Computed values

Se5TeV3 (Cm) by HSE06+D3(BJ) (remark: doubtful: a missing or small moment may come from starting with too little spin, or none) → N(E) within ~0.2 eV of EF 0.224 states/eV per atom
MoP2V (P63/mmc) by HSE06 → N(E) within ~0.4 eV of EF 0.405 states/eV per atom
BCo (Pnma), biaxially strained by -0.75% in the (100) plane by LDA → N(E) within ~0.2 eV of EF 0.246 states/eV per atom
As4In8N3P (P3m1) by OFR2 → calculated energy gap 0.0 eV
C4H7BrINS2 (Cc) by HSE06 → unit-cell parameter a 16.78 angstrom, lattice parameter b 6.017 angstrom, c 13.36 angstrom, density ρ 2.088 g/cm3, mean nearest-neighbour distance 1.392 angstrom, interaxial angle β in the conventional cell 126.7 deg; vs measured: a = 15.687, b = 5.807, c = 12.675 Å (293 K, X-ray diffraction, on the paper's own axes)
Al2Ga2Sc (I4/mmm) by PBEsol (remark: doubtful: two programs disagree under PBEsol) → N(E) within ~0.2 eV of EF 0.461 states/eV per atom
Te2Zr3 (I4/mmm), biaxially strained by -1.5% in the (001) plane by MS-PBEl → N(E) within ~0.2 eV of EF 0.536 states/eV per atom
Ba3SrGe2O8 (Amm2), +1.5% shear strain between [100] and [010] by r2SCAN → elastic strain energy 0.568 meV/atom, shear stress 0.849 GPa
Ag2AuCdSc4 (R-3m), [0001] axis strained uniaxially by +2% by r2SCAN → mean atomic volume 20 Å^3/atom
Pt3Zn4 (R-3m) by r2SCAN → mean atomic volume 15 Å^3/atom
Ga5N2PAs2 (R3m) by PET-MAD-S 1.6 (machine-learned potential) → Voigt–Reuss–Hill shear modulus 52.71 GPa, Young's modulus (Voigt–Reuss–Hill average) 133.6 GPa, elastic constant C11 160.1 GPa, elastic constant C12 61.12 GPa, elastic constant C13 51.64 GPa, elastic constant C33 216.6 GPa
Al5CuRh4 (P4/mmm), biaxially strained by +1.2% in the (001) plane by r2SCAN → strain component in the direction normal to (001) -1.035 %
ordered Ba0.25Ca0.75Te (Cmmm) by MS-PBEl → formation enthalpy -1.7 eV/atom
Cr3In (Pm-3n) by BEEF-vdW → formation enthalpy 0.5 eV/atom
MgPb3SnTe5 (R3m), R3m-type order, 7% pairs of dissimilar atoms by PBEsol → configurational energy relative to the ordered R3m structure containing 29% unlike pairs 3.556 meV/atom
SrCaPt6Al4 (P6/mmm) by PET-MAD-S 1.6 (machine-learned potential) → K0 129 GPa
Bi2La (Cmmm) by PBEsol → mean atomic volume 31 Å^3/atom
ZrAl3-type Pd3In (I4/mmm) by PET-OMat-S (machine-learned potential) → mean atomic volume 16 Å^3/atom
Pb2SSnTe2 (Imm2) by PET-MAD-S 1.6 (machine-learned potential) → mean atomic volume 31 Å^3/atom
C4H8N2O2Se (P-1), [010] axis strained uniaxially by +1.5% by r2SCAN+rVV10 (remark: doubtful) → average electron effective mass 3.82 mₑ
MoSi2-type PdTi2 (I4/mmm) by r2SCAN → mean atomic volume 16 Å^3/atom; vs measured: volume = 16.00 Å³/atom (diffraction)
B27 SiTi, +3.6% shear, axes [001] and [100] by HSE06 → N(E) within ~0.2 eV of EF 0.211 states/eV per atom
CuCr4AlSe8 (F-43m), -1% uniaxial strain along [110] by HSE06 → largest local spin magnetic moment μ_spin 3.192 μ_B
Ag5SbO4Te (P4/nmm) by SevenNet-l3i5 (machine-learned potential) → formation enthalpy -0.5 eV/atom
Hg2Mn4S5Se (P3m1) by PBEsol → formation enthalpy -0.3 eV/atom
Mo2ReSnS8 (Amm2) by HISS → calculated energy gap 0.0 eV
NaMnPO5 (P-1) by r2SCAN → density ρ 3.796 g/cm3, mean nearest-neighbour distance 1.686 angstrom, unit-cell parameter a 5.266 angstrom, lattice parameter b 5.266 angstrom, c 6.803 angstrom, ⟨d⟩ from the Na site to its 6 NNs 2.364 angstrom
AgCu2Pt (P2/c), biaxially strained by -1% in the (001) plane by PET-MAD-S 1.6 (machine-learned potential) → elastic strain energy 2.453 meV/atom, average in-plane normal stress (+ tensile, − compressive) -2.881 GPa
BiNb5 (Cmmm) by LDA → N(E) within ~0.2 eV of EF 0.869 states/eV per atom
CeInPt4 (F-43m), biaxially strained by +1% in the (001) plane by r2SCAN → mean atomic volume 19 Å^3/atom
C8H7BrO2 (P-1), biaxially strained by -1% in the (001) plane by r2SCAN+D3(BJ) → unit-cell parameter a 7.006 angstrom, lattice parameter b 7.576 angstrom, c 7.823 angstrom, density ρ 1.927 g/cm3, mean nearest-neighbour distance 1.186 angstrom, d_min(C–first shell) 1.081 angstrom; vs measured: C8H7BrO2 (P-1): a = 7.11, b = 7.747, c = 7.835 Å (single crystal, 173 K, single-crystal X-ray diffraction, on the paper's own axes)
MoNiO6Te (P21212) by TASK (remark: not the ground state) → total magnetic moment per atom 0.2 μB/atom